First-principles data

Q: What does PET-OMat-S (machine-learned potential) give for 33R-silicon carbide?
A: The atomic volume is 10 A^3/atom.
Experiment gives SiC (P3m1) a volume of 10.33 Å³/atom (diffraction).

Task: estimate the PBE result for tetragonal HgZnTe2 [P-4m2, #115].
Answer: atomic volume 33 A^3/atom

Q: What does MACE-MPA-0 (machine-learned potential) give for orthorhombic BeCd2O3 [Imm2, #44]?
A: The atomic volume is 13 A^3/atom.

Task: estimate the GFN1-xTB (tight binding) result for omega-phase titanium (under biaxial strain of -1.6% in the (11-20) plane).
Answer: atomic volume 18 A^3/atom
In experiments on unstrained Ti (P63/mmc), the volume is 17.66 Å³/atom (diffraction).

Task: estimate the PET-OMat-S (machine-learned potential) result for NbRuNiSi2 [I-4m2].
Answer: atomic volume 14 A^3/atom

Task: estimate the EAM (force field) result for A15 Ta3Au [Pm-3n, #223].
Answer: atomic volume 19 A^3/atom
In the lab, it shows a volume of 17.78 Å³/atom (diffraction).

Q: What does PBE give for trigonal Sn2Ge3Si3 [P3m1, #156]?
A: The atomic volume is 25 A^3/atom.

Task: estimate the PET-MAD-S 1.6 (machine-learned potential) result for rhombohedral magnesium germanium nitride [R-3m, #166].
Answer: atomic volume 9 A^3/atom

Q: What does PET-OMAD-S (machine-learned potential) give for tetragonal TiNbRu4Al2 [P4/mmm, #123]?
A: The atomic volume is 14 A^3/atom.

Task: estimate the PET-MAD-S 1.6 (machine-learned potential) result for tetragonal TaNbCN [P4/mmm, #123].
Answer: atomic volume 11 A^3/atom

Q: What does PBEsol give for cubic cesium hexabromoselenate [Fm-3m, #225] (ε_[111] = -2.4%, uniaxial)?
A: The atomic volume is 33 A^3/atom.

Q: What does PBE give for monoclinic Au2PTe3I2 [Pm, #6]?
A: The atomic volume is 31 A^3/atom.

Q: What does MACE-MPA-0 (machine-learned potential) give for orthorhombic Cd2MgZnSe4 [P2221, #17]?
A: The atomic volume is 28 A^3/atom.

Q: What does rigid-ion Morse (force field) give for SnGe2SiO8 [Immm] (+1.5% uniaxial strain along [001])?
A: The atomic volume is 10 A^3/atom.

Q: What does LDA give for orthorhombic disilicon dinitride oxide [Cmc21, #36] (at 4 GPa)?
A: The atomic volume is 11 A^3/atom.
As measured, Si2N2O (Cmc21) at ambient pressure has a volume of 11.82 Å³/atom (diffraction).

Task: estimate the PBEsol result for beta′-AgZn (ε_[110] = +1.5%, uniaxial) (remark: doubtful: the k-mesh, or the interpolation on it, may be too coarse).
Answer: atomic volume 15 A^3/atom
In the lab, unstrained AgZn (Pm-3m) shows a volume of 15.72 Å³/atom (diffraction).

Task: estimate the PET-OMat-S (machine-learned potential) result for orthorhombic CsTiSSe [Pmm2, #25].
Answer: atomic volume 35 A^3/atom

Task: estimate the PET-OMat-S (machine-learned potential) result for monoclinic ScInAl2N4 [P2/m, #10] (under biaxial strain of -2% in the (001) plane).
Answer: atomic volume 10 A^3/atom

Q: What does SevenNet-l3i5 (machine-learned potential) give for tetragonal NaCuRe2O8 [I-4, #82]?
A: The atomic volume is 15 A^3/atom.

Task: estimate the PBEsol result for Al2HgSn [Cm].
Answer: atomic volume 21 A^3/atom

Q: What does r2SCAN give for monoclinic Zr6CN5 [P2/m, #10] (ε_[100] = +3.6%, uniaxial)?
A: The atomic volume is 12 A^3/atom.

Task: estimate the optB88-vdW result for tetragonal TaWRu3Co3 [P4mm, #99].
Answer: atomic volume 13 A^3/atom

Q: What does WC give for sodium sulfate-V?
A: The atomic volume is 13 A^3/atom.
As measured, Na2SO4 (Fddd) has a volume of 12.67 Å³/atom (diffraction).

Task: estimate the BLYP result for orthorhombic FeCoNi [Imm2, #44].
Answer: atomic volume 12 A^3/atom

Q: What does PBE give for trigonal In2Ga3AlAs6 [P3m1, #156]?
A: The atomic volume is 26 A^3/atom.

Task: estimate the PBE result for orthorhombic Cd3SeTe2 [Imm2, #44].
Answer: atomic volume 34 A^3/atom

Q: What does PET-OMat-S (machine-learned potential) give for orthorhombic Co3Pd2Ge2Si3 [Cmmm, #65] (at 4 GPa)?
A: The atomic volume is 13 A^3/atom.

Task: estimate the PBEsol result for orthorhombic Ti2NbVN4 [Pmmm, #47] (under biaxial strain of -1% in the (001) plane).
Answer: atomic volume 9 A^3/atom

Q: What does SCAN give for trigonal potassium dichloroargentate [P-3m1, #164]?
A: The atomic volume is 25 A^3/atom.

Q: What does LDA give for Ti3Zn [Pm-3m]?
A: The atomic volume is 15 A^3/atom.

Q: What does LDA give for trigonal W2S3Se [P3m1, #156]?
A: The atomic volume is 18 A^3/atom.

Q: What does PET-OMat-S (machine-learned potential) give for hexagonal TaNbC2 [P-6, #174] (at 5 GPa)?
A: The atomic volume is 12 A^3/atom.